{"compound": "Ti3W3Al2C4", "space_group": "P3m1, trigonal", "method": "PET-MAD-S 1.6 (machine-learned potential)", "shear modulus (Hill average) [GPa]": 119.3, "Young's modulus (Hill average) [GPa]": 296.9, "elastic constant C11 [GPa]": 319.9, "elastic constant C12 [GPa]": 98.99, "elastic constant C13 [GPa]": 140.4, "elastic constant C33 [GPa]": 351.8}
{"compound": "Ag3PS4", "space_group": "I-42m, tetragonal", "method": "HISS", "remark": "doubtful", "hole mass (harmonic mean over directions) [m_e]": 0.747}
{"compound": "Ga5PSb4", "space_group": "Cm, monoclinic", "method": "mBEEF", "remark": "doubtful: it includes the strain energy of another functional's geometry", "formation energy [eV per atom]": -0.2}
{"compound": "LiH4WNS4", "space_group": "I-4, tetragonal", "method": "r2SCAN+rVV10", "calculated smallest direct gap [eV]": 2.226}
{"compound": "CaHOI", "space_group": "P6_3mc, hexagonal", "system": "at p = 1.5 GPa", "method": "DFT-r2SCAN", "static dielectric constant": 7}
{"compound": "BeZn5S4Te2", "space_group": "P3m1", "method": "r2SCAN+SOC", "remark": "doubtful: it includes the strain energy of another functional's geometry", "formation energy [eV per atom]": -0.8}
{"compound": "Sr2Ga3Al", "space_group": "P-6m2, hexagonal", "method": "DFT-PBEsol", "volume [Å³ per atom]": 26}
{"compound": "BaTa2O6", "space_group": "P-31m, trigonal", "observed": "BaTa2O6 (orthorhombic): band gap 4.1 eV", "method": "DFT-HSE06", "calculated band gap [eV]": 6.0}
{"compound": "Zr3HfCN3", "space_group": "Amm2, orthorhombic", "method": "DFT-r2SCAN", "resistivity at 300 K [μΩ cm]": 15}
{"compound": "h-BN", "system": "starting from the P63/mmc structure", "observed": "BN (hexagonal (h-BN), P63/mmc): smallest direct gap 6.45 eV (film, doped, 300 K, photocurrent excitation spectroscopy)", "method": "DD-r2SCANH", "calculated smallest direct gap [eV]": 7.001}
{"compound": "ScGaAlN3", "space_group": "P3m1, trigonal", "system": "uniaxially strained by -1% along [1-100]", "method": "OFR2", "calculated smallest direct gap [eV]": 2.091}
{"compound": "Ti2RhPtSi2", "space_group": "P-6m2", "method": "SevenNet-l3i5 (machine-learned potential)", "remark": "doubtful: it relaxed to a cell whose proportions differ from the given one's by over 8%; without LO-TO splitting", "highest zone-center phonon frequency [cm⁻¹]": 365}
{"compound": "Hg5SSe4", "space_group": "R3m, rhombohedral", "method": "DFT-PBEsol", "formation energy [eV per atom]": -0.2}
{"compound": "Ir3WO8", "space_group": "Immm, orthorhombic", "method": "MS-B86bl", "density of states within about 0.4 eV of the Fermi level [states/eV per atom]": 0.424, "spin polarisation near the Fermi level [%]": 0.98, "largest spin moment on one atom [μB]": 0.160}
{"compound": "CuAgN2C2O2", "space_group": "C2/m, monoclinic", "method": "rVV10", "remark": "doubtful: the cell and its end members may not have kept one structure", "energy of mixing from AgNCO and CuNCO in the Cmcm structure [meV/atom]": -9.588}
{"compound": "BeHg4SSe4", "space_group": "R3m, rhombohedral", "method": "DFT-r2SCAN", "volume [Å³ per atom]": 26}